DFT results

[optB88-vdW] rhombohedral graphite (C) (No. 166), external pressure of 1.5 GPa: atomic volume = 8.5 A^3/atom [observed: C (R-3m) at ambient pressure: volume = 8.74 Å³/atom (diffraction)]
[r2SCAN meta-GGA] Cu₂ZnSnS₂Te₂ (No. 42): atomic volume = 24.0 A^3/atom